| crystal | symmetry | system | theory | remark | result | expt. |
|---|---|---|---|---|---|---|
| Zr3Co2RhCu3Si6 | No. 22 | - | r2SCAN meta-GGA | - | ΔE_f -0.65 eV per atom | - |
| Ta4AlSi | No. 97 | Mo-on-Ta substitution, substitution level 1/16 | BEEF-vdW | - | DOS within ~0.4 eV of E_F 0.636 states/eV per atom | - |
| Co3NiSi8 | No. 12 | neutral Si vacancy (site 4 of 4), relative to the pure elements, supercell of 36 atoms | DFT-LDA | doubtful: it includes the strain energy of another functional's geometry | defect formation energy 2.40 eV | - |
| LaNiSb2 | P4/nmm | Al substituting for Ni, 12.5% Al | r2SCAN meta-GGA | - | DOS within ~0.4 eV of E_F 0.539 states/eV per atom | - |
| Sr3CaCu2Sb2 | P-4m2 | - | SevenNet-l3i5+D3(BJ) (machine-learned potential) | - | ΔE_f -0.52 eV per atom | - |
| ScZrPtPd | - | slab cut parallel to the (110) plane, ≈9 Å thick, Pd → Cu substitution at the outermost Pd sites | HSE06 hybrid DFT | - | WF 3.52 eV | - |
| Sc2Ni2Zn | Immm | (010) surface, 10.2 Å film | HSE06 hybrid DFT | - | calculated bandgap 0.00 eV | - |
| SbSeI | Pnma | - | r2SCAN+D3(BJ) | - | ΔE_f -0.49 eV per atom | formation enthalpy = -77.31 kJ/mol, or -0.2671 eV/atom (powder, 298 K, electromotive force) |
| PbSn4Se5 | No. 12 | (100)-oriented surface, film thickness 6.1 Å | MACE-MPA-0 (machine-learned potential) | doubtful: the cells may differ in a second way, such as a distortion that only some of them made, so their differences needn't come from the stated change | surface formation energy 0.28 J/m² | - |
| post-titanite CaGe2O5 | - | Fe-on-Ge substitution (6-fold site), substitution level 1/8 | DFT (PBEsol) | doubtful | substitution energy E_sub 1.44 eV | - |
| Ti4IrCu | - | slab cut parallel to the (110) plane, ≈8 Å thick, Cu → Au substitution at the outermost Cu sites | r2SCAN meta-GGA | doubtful | WF 4.17 eV | - |
| YMnCo4 | No. 216 | Cd-on-Mn substitution, substitution level 1/4 | r2SCAN meta-GGA | - | lattice parameter a 6.970 Å; average nearest-neighbor distance at the 16-coordinate dopant site 2.941 Å; relative change in volume per atom 1.301 % | - |
| CdInPSe | - | slab cut parallel to the (11-20) plane, ~8 Å thick, indexed on the ordered crystal's axes | r2SCAN meta-GGA | - | ionization energy 5.70 eV | - |
| MoBr4 | No. 12 | Cl-on-Br substitution (site 1 of 3), substitution level 1/24 | r2SCAN+rVV10 | - | lattice parameter a 12.17 Å; b lattice parameter 6.911 Å; lattice parameter c 8.602 Å; average nearest-neighbor distance at the 2-coordinate dopant site 2.372 Å; relative change in volume per atom -0.564 % | - |
| Cs2MnBr6 | No. 225 | (110)-oriented surface, film thickness 11.2 Å | BLYP | - | EA 5.03 eV | - |
| HfZr2PtTe8 | No. 156 | Bi-on-Te substitution (site 3 of 8), substitution level 1/32 | HSE06+D3(BJ) | - | substitution energy E_sub 1.65 eV | - |
| AgS2TaO7 | No. 63 | - | HSE06+D3 | - | calculated bandgap 3.71 eV | - |
| BeZnTeSe | No. 26 | - | PET-MAD-S 1.6+D3(BJ) (machine-learned potential) | - | transverse sound velocity v_t of the polycrystalline aggregate 2.585 km s⁻¹; Debye temperature (elastic) 304.2 K | - |
| Y6AsSb5 | No. 12 | (010)-oriented surface, film thickness 6.4 Å | HSE06 hybrid DFT | doubtful: it includes the strain energy of another functional's geometry | surface formation energy 1.16 J/m² | - |
| Pt2NiAl4 | No. 166 | (10-10)-oriented surface, film thickness 4.8 Å | vdW-DF3-opt2 | - | WF 4.64 eV | - |
| Y6NiI10 | No. 2 | Hf-on-Y substitution (site 1 of 3), substitution level 1/12 | r2SCAN meta-GGA | - | substitution energy E_sub 2.27 eV | - |
| Ca4Ga2N | I41/amd | - | r2SCAN meta-GGA | - | elastic modulus C33 76.81 GPa; elastic modulus C44 33.93 GPa; Hill-averaged Poisson ratio 0.216; polycrystalline P-wave velocity 5.444 km s⁻¹; transverse sound velocity v_t of the polycrystalline aggregate 3.275 km s⁻¹; Debye temperature (elastic) 379.5 K | - |
| Zr2NbPt9 | P4/mmm | neutral Nb-on-Pt antisite (site 4 of 4), 24-atom cell | HSE06 hybrid DFT | doubtful: the average over energy may be far from the value at the Fermi level itself, and can even change the other way | DOS within ~0.4 eV of E_F 0.290 states/eV per atom | - |
| Pb4SnSe2Te3 | Imm2 | neutral Se vacancy (site 1 of 2), 30-atom cell, from the pure elements | r2SCAN+SOC | doubtful: it includes the strain energy of another functional's geometry | defect formation energy 2.21 eV | - |